Relaxed structures from a DFT study of interstitial Ni in BeO (P63mc)

They can include metastable forms and reference structures, such as a clean host or a free molecule. Learned potentials proposed many of the starting structures, and made any amorphous part.

A periodic cell (Be52NiO52, charge +4), relaxed in r2SCAN with forces of up to 0.53 eV/Å left:
105
Lattice="6.7271 6.991 0 -2.6908 9.3213 0 4.0363 2.3303 8.741" pbc="T T T"
Be 3.992 8.601 0.048
Be 2.691 10.873 0.008
Be 4.025 13.121 0.05
Be 1.31 13.15 0.001
Be 0.057 10.901 0.052
Ni 6.726 7.139 0.629
O 1.344 3.872 1.641
O -0.005 6.221 1.642
O 2.692 6.215 1.649
O 5.442 6.28 1.596
O 1.345 8.543 1.647
O -1.41 8.608 1.593
O 5.39 10.873 1.635
O 4.034 3.892 1.661
O 4.034 8.558 1.67
O 0.008 10.877 1.682
O 2.691 10.88 1.659
O 4.03 13.199 1.666
O 6.732 8.468 1.82
Be 2.684 3.111 2.201
Be 1.335 5.424 2.186
Be 3.9 5.373 2.23
Be 0.147 7.687 2.236
Be 2.691 7.772 2.201
Be 1.372 10.095 2.202
Be 4.036 10.124 2.199
Be 6.725 10.171 2.17
Be 2.68 12.41 2.204
Be 5.39 12.414 2.199
Be 4.036 14.646 2.283
Be 5.271 7.853 2.35
Be -1.234 10.166 2.355
O 1.339 5.434 3.821
O 4.038 5.44 3.833
O -0.003 7.765 3.819
O 2.679 7.774 3.832
O 1.35 10.094 3.846
O 4.042 10.096 3.838
O 6.732 10.082 3.809
O 5.385 12.424 3.832
O 4.038 14.752 3.842
O 2.701 3.109 3.869
O 5.357 7.764 3.891
O 8.094 7.756 3.903
O 2.684 12.43 3.871
Be 1.333 3.897 4.346
Be 4.04 3.894 4.315
Be 2.704 10.849 4.338
Be 2.657 6.238 4.358
Be 5.392 6.219 4.384
Be 1.346 8.545 4.374
Be 4.008 8.549 4.4
Be 6.719 8.551 4.399
Be 0.021 10.861 4.377
Be 5.383 10.873 4.363
Be 4.06 13.189 4.367
Be 6.722 13.191 4.382
Be 5.392 15.512 4.4
O 2.664 6.249 5.994
O 5.403 6.227 6.003
O 4.029 8.534 6.025
O 9.411 8.529 6.039
O 1.329 8.564 6.039
O 6.722 8.556 6.021
O 2.704 10.851 6.023
O 5.402 10.874 6.009
O 8.072 10.88 6.014
O 4.043 13.191 6.026
O 6.725 13.208 6.026
O 5.375 15.509 6.022
O 4.038 3.892 6.14
Be 2.616 3.066 6.363
Be 2.765 12.373 6.356
Be 4.028 5.644 6.466
Be 8.014 7.722 6.501
Be 1.347 10.096 6.461
Be 4.1 10.063 6.497
Be 8.06 12.447 6.549
Be 2.67 7.796 6.555
Be 5.388 7.782 6.552
Be 6.728 10.099 6.555
Be 5.404 12.419 6.557
Be 4.039 14.748 6.558
Be 6.719 14.75 6.562
Be 4.041 4.049 7.789
O 4.027 5.515 8.127
O 6.706 5.397 8.211
O 5.378 7.75 8.203
O 7.971 7.695 8.165
O 2.673 7.796 8.213
O 4.147 10.038 8.16
O 6.775 10.094 8.214
O 9.45 10.087 8.226
O 2.66 12.408 8.229
O 5.372 12.419 8.22
O 8.076 12.429 8.206
O 6.722 14.771 8.223
O 8.072 17.184 8.251
Be 9.193 8.393 8.582
Be 2.917 10.712 8.595
Be 5.394 6.216 8.734
Be 4.06 8.49 8.733
Be 6.675 8.541 8.736
Be 5.444 10.873 8.74
Be 9.4 13.22 8.737

A periodic cell (Be52NiO52, charge -2), relaxed in r2SCAN with forces of up to 0.30 eV/Å left:
105
Lattice="6.7271 6.991 0 -2.6908 9.3213 0 4.0363 2.3303 8.741" pbc="T T T"
Be 1.355 3.847 0
Be 5.418 10.848 0.011
Be 2.714 10.867 0.002
Be -1.652 8.767 0.149
Ni 6.444 7.523 1.304
O 4.001 3.826 1.65
O 0.059 10.827 1.625
O 5.354 10.952 1.641
O 4.037 13.185 1.634
O 1.344 3.853 1.666
O 5.292 6 1.655
O 0.055 6.142 1.658
O 2.69 6.194 1.652
O -1.168 8.319 1.728
O 1.369 8.515 1.656
O 3.921 8.583 1.661
O 2.702 10.882 1.651
Be -1.22 9.929 2.115
Be 2.671 3.04 2.172
Be 1.378 5.408 2.183
Be 4.003 5.376 2.192
Be 0.099 7.665 2.209
Be 2.66 7.75 2.18
Be 1.377 10.069 2.168
Be 4.045 10.138 2.186
Be 2.689 12.432 2.163
Be 5.38 12.465 2.167
Be 4.055 14.76 2.172
Be 6.68 10.297 2.334
O 6.292 8.892 2.528
Be 5.075 8.046 2.562
O 2.687 3.087 3.828
O 4.008 5.389 3.849
O 1.389 5.476 3.838
O 8.12 7.736 3.817
O 2.672 7.769 3.85
O 1.362 10.08 3.816
O 2.699 12.423 3.817
O 5.378 12.476 3.823
O 4.024 14.771 3.838
O 0.031 7.739 3.868
O 4.06 10.096 3.852
O 6.763 10.359 4.014
O 5.19 7.67 4.063
Be 6.701 8.613 4.092
Be 4.029 3.856 4.348
Be -0.006 10.85 4.35
Be 2.7 10.859 4.342
Be 4.054 13.235 4.333
Be 1.389 3.953 4.42
Be 2.708 6.222 4.383
Be 5.353 6.157 4.41
Be 1.339 8.53 4.374
Be 5.379 10.942 4.434
Be 6.746 13.199 4.382
Be 5.385 15.535 4.354
Be 3.966 8.555 4.5
O 4.095 13.222 5.947
O 4.052 3.866 5.977
O 2.712 6.215 6.029
O 1.354 8.515 6.003
O 9.43 8.526 5.976
O 6.731 8.553 6.008
O 2.7 10.847 5.955
O 8.097 10.91 6.026
O 6.752 13.193 6.028
O 5.396 15.527 6.014
O 5.397 6.172 6.052
O 4.009 8.555 6.09
O 5.36 10.895 6.058
Be 2.763 12.405 6.416
Be 2.678 3.09 6.5
Be 5.408 7.766 6.541
Be 8.065 7.778 6.532
Be 1.362 10.076 6.518
Be 6.734 10.087 6.533
Be 4.054 5.42 6.55
Be 2.695 7.76 6.593
Be 4.027 10.108 6.631
Be 5.4 12.428 6.567
Be 8.097 12.426 6.58
Be 4.058 14.747 6.551
Be 6.735 14.754 6.553
O 2.885 12.427 7.942
O 9.325 10.102 8.055
O 8.094 16.984 8.102
O 4.064 5.414 8.179
O 6.755 5.42 8.199
O 2.714 7.736 8.214
O 5.408 7.731 8.206
O 8.08 7.743 8.177
O 4.097 10.053 8.209
O 6.733 10.081 8.199
O 5.439 12.416 8.206
O 8.093 12.431 8.22
O 6.737 14.739 8.202
Be 4.211 3.79 8.492
Be 6.757 8.524 8.718
Be 9.537 8.538 8.725
Be 4.063 8.552 8.733
Be 5.371 10.838 8.729
Be 8.082 10.854 8.715
Be 4.073 13.174 8.701
Be 5.392 15.537 8.734
Be 8.099 15.518 8.724

A periodic cell (Be52NiO52, charge +3, net moment 1 μB), relaxed in r2SCAN with forces of up to 0.51 eV/Å left:
105
Lattice="6.7271 6.991 0 -2.6908 9.3213 0 4.0363 2.3303 8.741" pbc="T T T"
Be 1.373 3.929 0.019
Be 0 6.199 0.009
Be 2.68 6.224 0.009
Be 1.364 8.548 0.019
Be 2.69 10.865 0.023
Be 5.355 10.921 0.019
Be 1.34 13.177 0.017
Be 4.025 13.16 0.035
Be 3.999 8.563 0.056
Be 0.046 10.873 0.065
Ni 4.037 16.165 0.661
O -0.005 6.228 1.647
O 2.706 6.221 1.645
O 1.349 3.897 1.664
O 4.042 3.894 1.663
O 1.331 8.547 1.663
O 4.04 8.554 1.679
O 6.731 8.562 1.655
O 0.001 10.876 1.699
O 2.688 10.874 1.68
O 5.381 10.888 1.665
O 4.029 13.215 1.679
O 5.464 6.25 1.826
O -1.431 8.581 1.835
Be 2.694 3.131 2.204
Be 4.008 5.429 2.18
Be 1.349 5.456 2.195
Be 0.022 7.745 2.184
Be 2.684 7.764 2.198
Be 1.356 10.094 2.21
Be 4.037 10.117 2.209
Be 6.731 10.178 2.217
Be 2.686 12.422 2.203
Be 5.388 12.437 2.204
Be 5.313 7.832 2.323
Be -1.284 10.159 2.333
Be 4.03 14.653 2.395
O 1.345 5.447 3.839
O 4.044 5.452 3.833
O -0.012 7.768 3.832
O 2.687 7.77 3.832
O 6.735 10.109 3.837
O 5.381 12.431 3.848
O 2.696 3.114 3.869
O 5.381 7.792 3.894
O 8.077 7.792 3.923
O 1.343 10.108 3.905
O 4.037 10.105 3.869
O 2.694 12.423 3.875
O 4.03 14.727 3.951
Be 4.044 3.911 4.343
Be 1.339 8.508 4.347
Be 2.711 10.878 4.327
Be 1.34 3.911 4.366
Be 2.683 6.223 4.368
Be 5.378 6.222 4.413
Be 4.015 8.54 4.385
Be 6.708 8.58 4.405
Be -0.005 10.899 4.366
Be 5.401 10.89 4.369
Be 4.054 13.18 4.419
Be 6.725 13.199 4.381
Be 5.385 15.512 4.405
O 4.043 3.916 6.021
O 2.683 6.219 6.022
O 5.387 6.218 6.048
O 1.332 8.504 5.995
O 4.028 8.52 6.019
O 6.693 8.562 6.031
O 5.421 10.877 6.014
O 8.087 10.885 6.035
O 6.724 13.198 6.038
O 5.374 15.501 6.037
O 9.399 8.548 6.144
O 2.711 10.869 6.14
O 4.035 13.182 6.068
Be 2.701 3.204 6.447
Be 1.346 10.001 6.365
Be 4.03 5.504 6.533
Be 7.912 7.679 6.488
Be 4.193 10.015 6.481
Be 2.682 12.506 6.455
Be 2.684 7.751 6.56
Be 5.366 7.758 6.577
Be 6.75 10.111 6.574
Be 5.401 12.42 6.578
Be 8.069 12.444 6.569
Be 4.026 14.739 6.583
Be 6.717 14.725 6.575
Be 9.303 8.459 7.87
Be 2.807 10.779 7.872
O 8.012 7.721 8.147
O 4.108 10.063 8.145
O 8.069 17.046 8.107
O 6.711 5.403 8.238
O 4.033 5.535 8.188
O 2.674 7.786 8.214
O 5.384 7.779 8.219
O 6.756 10.102 8.223
O 9.481 10.066 8.233
O 2.629 12.386 8.24
O 5.374 12.418 8.231
O 8.085 12.417 8.23
O 6.725 14.749 8.228
Be 4.038 4.136 8.706

A periodic cell (Be52NiO52), relaxed in r2SCAN with forces of up to 0.25 eV/Å left:
105
Lattice="6.7271 6.991 0 -2.6908 9.3213 0 4.0363 2.3303 8.741" pbc="T T T"
Be 1.388 3.929 0
Be 2.686 6.213 0.001
Be 1.315 8.533 0.004
Be 0.068 10.859 0.003
Be 2.727 10.856 0.004
Be 1.344 13.157 0.007
Be 4.044 13.183 0.002
Ni 6.146 8.031 0.497
O 1.352 3.88 1.648
O -0.005 6.202 1.647
O 5.4 10.852 1.646
O 4.029 3.85 1.665
O 2.686 6.2 1.661
O 5.338 6.164 1.707
O -1.353 8.542 1.651
O 1.323 8.531 1.654
O 3.978 8.531 1.702
O 0.013 10.857 1.651
O 2.705 10.866 1.657
O 4.035 13.192 1.655
O 6.785 8.561 2.061
Be 2.684 3.083 2.19
Be 1.34 5.432 2.175
Be 4.011 5.401 2.203
Be -0.014 7.755 2.177
Be 2.658 7.757 2.196
Be 1.357 10.078 2.178
Be 4.046 10.08 2.189
Be 6.742 10.11 2.246
Be 2.693 12.414 2.186
Be 5.385 12.409 2.171
Be 4.029 14.753 2.183
Be 5.303 7.75 2.345
Be -1.312 10.079 2.254
O 1.347 5.436 3.819
O 0.001 7.748 3.832
O 2.679 7.76 3.843
O 1.362 10.077 3.819
O 4.05 10.086 3.841
O 5.389 12.419 3.821
O 4.048 14.753 3.828
O 2.702 3.095 3.86
O 4.029 5.41 3.875
O 5.344 7.747 3.926
O 8.119 7.727 3.901
O 6.728 10.136 3.897
O 2.691 12.419 3.856
Be 2.67 6.218 4.349
Be 2.7 10.84 4.342
Be 4.066 13.206 4.336
Be 1.338 3.897 4.369
Be 4.042 3.869 4.367
Be 5.403 6.199 4.369
Be 1.338 8.528 4.368
Be 4.016 8.54 4.406
Be 6.747 8.546 4.36
Be 0.021 10.838 4.368
Be 5.382 10.877 4.389
Be 6.731 13.194 4.362
Be 5.398 15.514 4.387
O 2.673 6.236 5.984
O 5.431 6.226 5.989
O 1.343 8.531 6.017
O 4.035 8.533 6.045
O 6.748 8.549 6.032
O 2.701 10.829 5.981
O 5.37 10.874 6.035
O 8.059 10.895 5.982
O 4.09 13.206 5.966
O 6.742 13.196 6.014
O 5.397 15.508 6.029
O 6.746 17.821 5.979
O 4.07 3.892 6.151
Be 4.042 5.605 6.44
Be 2.843 12.334 6.436
Be 9.329 10.03 6.483
Be 1.344 10.075 6.543
Be 8.078 12.42 6.55
Be 4.066 14.748 6.544
Be 8.075 7.739 6.554
Be 2.678 7.777 6.567
Be 5.41 7.784 6.558
Be 4.042 10.075 6.572
Be 6.721 10.098 6.563
Be 5.417 12.421 6.561
Be 6.737 14.742 6.562
Be 4.401 4.105 7.869
O 4.118 5.623 8.049
O 9.06 9.86 7.99
O 2.895 12.393 8.043
O 6.734 5.409 8.2
O 8.026 7.671 8.212
O 2.684 7.757 8.208
O 5.396 7.791 8.208
O 4.013 10.084 8.208
O 6.653 10.093 8.215
O 5.432 12.424 8.212
O 8.096 12.408 8.196
O 6.739 14.733 8.213
O 8.063 17.057 8.188
Be 9.36 8.436 8.71
Be 4.029 8.541 8.738
Be 8.018 10.849 8.732
Be 2.662 10.892 8.734
Be 9.449 13.168 8.734

A periodic cell (Be52NiO52), relaxed in r2SCAN with forces of up to 0.31 eV/Å left:
105
Lattice="6.7271 6.991 0 -2.6908 9.3213 0 4.0363 2.3303 8.741" pbc="T T T"
Be 0.004 1.485 0.028
Be 0.003 6.179 0.008
Be 5.379 6.161 0.027
Be 1.347 8.508 0.004
Be 4.026 8.504 0.023
Be 0.001 10.827 0.004
Be 2.684 10.829 0.013
Be 5.353 10.855 0.045
Be 4.045 13.167 0.007
O 1.35 3.849 1.631
O 2.67 6.19 1.61
O -1.33 8.506 1.635
O 1.356 8.503 1.649
O 6.75 8.509 1.646
O 0.003 10.815 1.646
O 1.347 13.122 1.604
O -0.009 6.179 1.65
O 5.38 6.173 1.681
O 4.044 8.508 1.659
O 2.693 10.822 1.653
O 5.374 10.841 1.669
O 4.035 13.164 1.65
Be 3.998 5.364 2.131
Be 2.677 3.045 2.16
Be 1.338 5.403 2.178
Be 0.019 7.726 2.18
Be 2.704 7.719 2.179
Be 5.396 7.75 2.172
Be -1.333 10.049 2.183
Be 1.351 10.048 2.187
Be 4.034 10.055 2.204
Be 6.734 10.077 2.176
Be 2.689 12.378 2.164
Be 5.374 12.399 2.201
Be 4.061 14.717 2.17
O 3.686 5.162 3.637
O 2.624 2.968 3.82
O 1.269 5.404 3.83
O 0.071 7.724 3.829
O 2.73 7.712 3.831
O 8.082 7.713 3.848
O 5.486 7.883 3.793
O 1.359 10.041 3.84
O 4.039 10.055 3.847
O 6.738 10.123 3.822
O 2.674 12.355 3.815
O 5.349 12.404 3.841
O 4.193 14.749 3.79
Be 3.957 3.7 4.26
Be 2.63 6.157 4.335
Be 1.341 3.87 4.364
Be 5.931 6.542 4.402
Be 1.401 8.493 4.375
Be 4.075 8.483 4.379
Be 6.802 8.639 4.377
Be 0.003 10.79 4.38
Be 2.704 10.816 4.374
Be 5.37 10.859 4.37
Be 3.996 13.205 4.375
Be 6.697 13.164 4.371
Be 5.518 15.482 4.381
Ni 4.644 5.473 5.117
O 5.847 6.439 6.024
O 1.399 8.507 6.027
O 4.074 8.498 6.029
O 6.806 8.617 6.024
O 2.703 10.834 6.025
O 5.377 10.85 6.023
O 8.072 10.857 6.029
O 4.025 13.18 6.03
O 6.691 13.166 6.027
O 5.521 15.492 6.025
O 6.739 17.795 6.029
O 3.949 3.736 6.081
O 2.564 6.179 6.078
Be 2.718 7.727 6.572
Be 8.098 7.723 6.562
Be 5.463 7.829 6.587
Be 9.358 9.989 6.581
Be 1.365 10.053 6.564
Be 4.044 10.06 6.555
Be 6.736 10.11 6.567
Be 2.678 12.387 6.57
Be 5.358 12.394 6.556
Be 7.986 12.391 6.576
Be 4.169 14.732 6.59
Be 6.796 14.712 6.566
Be 3.677 5.233 6.743
O 4.004 5.386 8.246
O 6.743 5.384 8.214
O 2.7 7.729 8.222
O 5.386 7.745 8.215
O 8.075 7.72 8.211
O 9.399 10.043 8.235
O 4.041 10.059 8.206
O 6.727 10.076 8.209
O 2.689 12.387 8.213
O 5.378 12.389 8.209
O 8.062 12.382 8.227
O 6.755 14.706 8.209
O 8.075 17.049 8.217
Be 5.394 6.182 8.716
Be 6.727 8.518 8.735
Be 2.7 10.833 8.738
Be 5.397 15.478 8.731

A periodic cell (Be52NiO52, charge +3, net moment 1 μB), relaxed in r2SCAN with forces of up to 0.30 eV/Å left:
105
Lattice="6.7271 6.991 0 -2.6908 9.3213 0 4.0363 2.3303 8.741" pbc="T T T"
Be 0 1.521 0.018
Be 1.362 3.866 0.017
Be 0.062 6.237 0.04
Be 2.697 6.187 0.008
Be 5.369 6.198 0.021
Be 4.03 8.432 0.035
Be -1.336 8.55 0.025
Be 1.341 8.524 0.021
Be -0.019 10.864 0.014
Be 1.302 13.215 0.004
Be 5.474 10.83 0.094
Be 2.58 10.809 0.172
Be 4.053 13.308 0.167
O 4.034 8.536 1.643
O 6.721 8.529 1.649
O 1.348 3.861 1.655
O 4.045 3.866 1.655
O 0.001 6.203 1.683
O 2.694 6.196 1.654
O 5.373 6.201 1.657
O -1.346 8.531 1.685
O 1.334 8.521 1.689
O 2.679 10.838 1.728
O 0.002 10.858 1.653
O 5.378 10.86 1.666
O 4.048 13.205 1.725
Be 2.696 3.08 2.187
Be 1.364 5.401 2.165
Be 4.039 5.422 2.187
Be 2.7 7.745 2.167
Be 5.391 7.75 2.188
Be -0.016 7.758 2.157
Be -1.35 10.106 2.175
Be 1.32 10.083 2.215
Be 4.037 10.076 2.22
Be 6.732 10.068 2.196
Be 2.682 12.416 2.235
Be 5.375 12.405 2.21
Be 4.015 14.764 2.213
O 2.699 3.074 3.833
O 1.351 5.396 3.835
O 2.708 7.75 3.839
O 5.384 7.747 3.832
O 8.06 7.783 3.82
O 4.037 10.084 3.849
O 6.713 10.08 3.834
O 5.365 12.4 3.84
O 3.989 14.746 3.841
O 4.006 5.421 3.861
O 1.344 10.076 3.859
O 2.679 12.412 3.868
O -0.013 7.75 3.965
Be 1.424 8.563 4.246
Be 1.35 3.8 4.318
Be 2.678 6.197 4.295
Be 4.084 8.549 4.336
Be 6.717 13.075 4.252
Be 5.216 15.616 4.289
Be 4.024 3.861 4.383
Be 5.342 6.203 4.38
Be 6.713 8.541 4.369
Be 5.374 10.848 4.382
Be -0.003 10.858 4.377
Be 2.696 10.868 4.391
Be 4.011 13.187 4.382
Be 6.579 14.789 5.631
O 4.014 3.871 6.041
O 5.344 6.199 6.038
O 1.344 8.514 6.029
O 6.736 8.514 6.025
O 4.131 8.58 5.996
O 8.074 10.745 5.984
O 2.688 10.847 6.046
O 5.393 10.874 6.039
O 4.027 13.19 6.034
O 6.709 13.154 5.966
O 5.311 15.547 5.953
O 6.74 17.82 6.032
O 2.6 6.244 6.073
Be 8.049 12.161 6.414
Be 2.941 7.863 6.503
Be 2.708 3.041 6.564
Be 4.079 5.38 6.606
Be 5.436 7.744 6.569
Be 8.076 7.758 6.561
Be 6.699 10.034 6.562
Be 1.341 10.13 6.605
Be 4.06 10.128 6.573
Be 2.683 12.412 6.571
Be 5.327 12.399 6.584
Be 4.012 14.733 6.562
Ni 7.923 14.047 7.193
O 4.037 5.417 8.222
O 6.736 5.424 8.203
O 8.077 7.741 8.203
O 2.704 7.769 8.21
O 5.383 7.753 8.219
O 4.041 10.086 8.228
O 6.726 10.083 8.216
O 9.405 10.084 8.209
O 2.686 12.414 8.218
O 5.378 12.415 8.229
O 8.044 12.468 8.18
O 8.076 17.08 8.238
O 6.787 14.718 8.405

A periodic cell (Be52NiO52, charge +4), relaxed in DD-RSH-CAM with forces of up to 0.17 eV/Å left:
105
Lattice="6.7271 6.991 0 -2.6908 9.3213 0 4.0363 2.3303 8.741" pbc="T T T"
Be 1.356 3.881 0.001
Be 3.985 8.591 0.036
Be 0.057 10.893 0.038
Be 2.694 10.876 0.001
Be 5.367 10.888 -0.001
Be 4.027 13.142 0.021
Ni 6.719 7.148 0.653
O -0.002 6.22 1.647
O 2.69 6.215 1.649
O 5.438 6.289 1.617
O 1.338 8.542 1.645
O -1.421 8.622 1.609
O 1.344 3.883 1.659
O 4.03 3.89 1.661
O 4.012 8.56 1.664
O 0.029 10.878 1.674
O 2.7 10.883 1.657
O 5.391 10.886 1.65
O 4.029 13.211 1.661
O 6.728 8.601 1.948
Be 2.687 3.115 2.199
Be 1.342 5.437 2.187
Be 3.92 5.381 2.209
Be 0.132 7.687 2.23
Be 2.665 7.772 2.194
Be 1.395 10.094 2.197
Be 4.038 10.131 2.202
Be 2.686 12.415 2.19
Be 5.382 12.431 2.197
Be 5.159 7.774 2.337
Be -1.124 10.088 2.344
Be 6.725 10.26 2.259
Be 4.034 14.658 2.282
O 1.345 5.442 3.827
O 4.041 5.439 3.825
O 0 7.766 3.819
O 2.686 7.774 3.826
O 1.349 10.095 3.84
O 4.042 10.1 3.839
O 5.383 12.432 3.834
O 4.038 14.752 3.846
O 2.7 3.114 3.868
O 5.369 7.772 3.864
O 8.087 7.765 3.876
O 6.732 10.12 3.86
O 2.683 12.43 3.864
Be 4.041 3.894 4.269
Be 2.7 10.85 4.337
Be 1.341 3.914 4.374
Be 2.664 6.238 4.358
Be 5.393 6.212 4.382
Be 1.346 8.541 4.372
Be 4.003 8.561 4.399
Be 6.72 8.573 4.408
Be 0.028 10.87 4.376
Be 5.375 10.89 4.384
Be 4.058 13.191 4.367
Be 6.725 13.194 4.381
Be 5.392 15.504 4.395
O 2.673 6.244 5.995
O 5.396 6.23 5.999
O 4.033 8.532 6.019
O 9.407 8.525 6.03
O 1.334 8.55 6.022
O 6.721 8.552 6.016
O 2.702 10.848 6.019
O 5.397 10.876 6.02
O 8.077 10.879 6.026
O 4.041 13.191 6.02
O 6.727 13.201 6.026
O 5.374 15.507 6.014
O 4.04 3.884 6.163
Be 2.761 12.371 6.337
Be 2.622 3.062 6.364
Be 4.028 5.637 6.479
Be 8.012 7.717 6.498
Be 1.346 10.073 6.476
Be 4.097 10.061 6.498
Be 2.672 7.788 6.553
Be 5.387 7.781 6.555
Be 6.726 10.101 6.557
Be 5.403 12.419 6.561
Be 8.065 12.447 6.557
Be 4.036 14.746 6.553
Be 6.725 14.743 6.556
Be 4.044 4.019 7.773
O 4.032 5.492 8.138
O 6.707 5.396 8.21
O 5.381 7.744 8.205
O 7.98 7.694 8.159
O 2.678 7.779 8.212
O 4.129 10.035 8.161
O 6.765 10.091 8.212
O 9.467 10.073 8.242
O 5.373 12.418 8.221
O 8.08 12.423 8.214
O 6.719 14.761 8.216
O 8.069 17.119 8.21
O 2.638 12.398 8.254
Be 9.242 8.369 8.518
Be 2.865 10.698 8.537
Be 4.057 8.486 8.735
Be 6.681 8.54 8.736
Be 5.429 10.87 8.734
Be 5.351 15.476 8.739

A periodic cell (Be52NiO52, charge +2, net moment 2 μB), relaxed in DD-RSH-CAM with forces of up to 0.15 eV/Å left:
105
Lattice="6.7271 6.991 0 -2.6908 9.3213 0 4.0363 2.3303 8.741" pbc="T T T"
Be 1.35 3.874 0.001
Be 0.019 6.164 0
Be 2.649 6.207 0.002
Be 1.394 8.542 0
Be 4.017 8.572 0.009
Be 0.026 10.884 0.013
Be 2.692 10.873 0.003
Be 1.317 13.156 0.004
Be 4.03 13.163 0.02
Ni 6.727 7.225 0.649
O 1.341 3.876 1.649
O 0.001 6.212 1.642
O 2.689 6.212 1.649
O 5.367 6.213 1.637
O -1.331 8.543 1.635
O 1.349 8.542 1.644
O 5.389 10.87 1.642
O 4.029 3.882 1.656
O 4.04 8.55 1.661
O -0.002 10.875 1.671
O 2.69 10.875 1.654
O 4.032 13.19 1.659
O 6.73 8.551 1.945
Be 2.684 3.115 2.191
Be 1.34 5.431 2.183
Be 3.996 5.423 2.195
Be 0.042 7.744 2.199
Be 2.684 7.769 2.188
Be 1.359 10.092 2.189
Be 4.039 10.112 2.188
Be 6.726 10.115 2.223
Be 2.68 12.414 2.189
Be 5.396 12.412 2.187
Be 4.039 14.675 2.241
Be 5.31 7.863 2.35
Be -1.276 10.18 2.356
O 1.344 5.439 3.826
O 4.035 5.432 3.845
O 0.001 7.764 3.832
O 2.685 7.773 3.83
O 1.35 10.096 3.837
O 4.041 10.098 3.836
O 5.382 12.429 3.829
O 4.038 14.755 3.83
O 2.698 3.108 3.861
O 5.348 7.763 3.908
O 8.105 7.758 3.918
O 6.729 10.123 3.872
O 2.683 12.43 3.855
Be 4.035 3.888 4.319
Be 2.667 6.23 4.345
Be 2.699 10.856 4.343
Be 1.331 3.9 4.365
Be 5.388 6.214 4.376
Be 1.343 8.541 4.362
Be 4.01 8.55 4.397
Be 6.722 8.565 4.388
Be 0.024 10.867 4.387
Be 5.387 10.882 4.373
Be 4.053 13.197 4.358
Be 6.728 13.2 4.363
Be 5.394 15.515 4.391
O 2.67 6.246 5.989
O 5.399 6.228 6.003
O 4.027 8.537 6.029
O 9.412 8.527 6.029
O 1.336 8.553 6.023
O 6.722 8.553 6.028
O 2.705 10.85 6.007
O 5.385 10.878 6.022
O 8.062 10.884 6.011
O 4.056 13.195 5.999
O 6.729 13.206 6.019
O 5.377 15.511 6.024
O 4.038 3.896 6.139
Be 2.791 12.368 6.449
Be 4.029 5.612 6.461
Be 8.031 7.731 6.508
Be 9.321 10.05 6.457
Be 1.348 10.087 6.51
Be 4.077 10.07 6.513
Be 8.063 12.441 6.548
Be 4.041 14.745 6.549
Be 2.672 7.788 6.555
Be 5.388 7.78 6.551
Be 6.72 10.102 6.552
Be 5.405 12.424 6.554
Be 6.726 14.749 6.557
Be 4.039 4.007 7.776
O 4.031 5.494 8.109
O 9.393 10.1 8.124
O 2.721 12.421 8.121
O 6.715 5.41 8.204
O 5.379 7.747 8.204
O 7.999 7.708 8.17
O 2.68 7.776 8.211
O 4.113 10.046 8.171
O 6.75 10.091 8.211
O 5.383 12.422 8.214
O 8.074 12.43 8.204
O 6.721 14.761 8.216
O 8.072 17.118 8.216
Be 9.245 8.392 8.635
Be 2.864 10.721 8.64
Be 9.407 13.207 8.74

A periodic cell (Be52NiO52, charge +1, net moment 1 μB), relaxed in DD-RSH-CAM with forces of up to 0.18 eV/Å left:
105
Lattice="6.7271 6.991 0 -2.6908 9.3213 0 4.0363 2.3303 8.741" pbc="T T T"
Be 1.351 3.873 0.003
Be 2.677 6.208 0
Be 2.691 10.86 0.002
Be 5.378 10.864 0.003
Ni 6.734 7.419 0.665
O -0.001 6.213 1.642
O 2.692 6.213 1.648
O -1.341 8.543 1.646
O 1.346 8.54 1.643
O 5.384 10.88 1.648
O 4.03 13.194 1.647
O 1.343 3.889 1.653
O 4.03 3.876 1.652
O 5.369 6.199 1.651
O 4.045 8.548 1.653
O -0.008 10.876 1.661
O 2.69 10.871 1.652
O 6.723 8.621 2.102
Be 2.682 3.112 2.185
Be 1.344 5.441 2.178
Be 4.018 5.428 2.185
Be 0.013 7.759 2.183
Be 2.691 7.77 2.178
Be 1.35 10.091 2.179
Be 4.043 10.105 2.185
Be 2.686 12.418 2.18
Be 5.384 12.424 2.18
Be 4.035 14.717 2.207
Be 5.334 7.851 2.344
Be -1.302 10.178 2.349
Be 6.723 10.153 2.265
O 1.348 5.449 3.825
O 4.033 5.425 3.848
O -0.002 7.759 3.827
O 2.686 7.771 3.824
O 1.351 10.089 3.826
O 4.044 10.095 3.835
O 2.682 12.429 3.846
O 5.378 12.437 3.827
O 4.036 14.762 3.832
O 2.693 3.107 3.858
O 8.116 7.747 3.928
O 5.333 7.752 3.924
O 6.725 10.166 3.916
Be 4.033 3.883 4.327
Be 2.675 6.228 4.344
Be 2.697 10.852 4.338
Be 4.05 13.208 4.348
Be 1.335 3.913 4.378
Be 5.385 6.21 4.377
Be 1.34 8.532 4.353
Be 4.011 8.545 4.399
Be 6.724 8.569 4.363
Be 0.025 10.86 4.385
Be 5.378 10.894 4.388
Be 6.727 13.203 4.359
Be 5.394 15.516 4.391
O 2.676 6.234 5.99
O 5.403 6.221 6.009
O 1.337 8.525 6.002
O 4.027 8.536 6.034
O 9.421 8.519 6.015
O 6.728 8.551 6.031
O 2.698 10.839 5.986
O 5.37 10.878 6.034
O 8.06 10.887 6.012
O 4.061 13.203 5.988
O 6.729 13.196 6.016
O 5.381 15.509 6.029
O 4.039 3.894 6.123
Be 2.798 12.358 6.444
Be 4.035 5.588 6.471
Be 8.051 7.737 6.527
Be 9.319 10.04 6.466
Be 1.347 10.057 6.513
Be 4.054 10.072 6.535
Be 2.676 7.774 6.554
Be 5.392 7.778 6.552
Be 6.714 10.1 6.552
Be 5.399 12.423 6.554
Be 8.066 12.434 6.551
Be 4.045 14.747 6.552
Be 6.726 14.739 6.554
Be 4.047 3.976 7.803
O 4.038 5.485 8.116
O 9.365 10.088 8.085
O 2.759 12.404 8.064
O 6.719 5.413 8.204
O 2.688 7.748 8.204
O 8.041 7.723 8.187
O 5.388 7.752 8.206
O 4.067 10.055 8.187
O 6.732 10.091 8.208
O 5.385 12.419 8.209
O 8.077 12.423 8.203
O 6.719 14.734 8.207
O 8.073 17.011 8.156
Be 9.353 8.409 8.67
Be 4.046 8.505 8.738
Be 2.755 10.737 8.66
Be 5.398 10.866 8.739
Be 8.062 10.883 8.735
Be 4.051 13.2 8.736
Be 5.368 15.496 8.739
Be 8.068 15.481 8.736
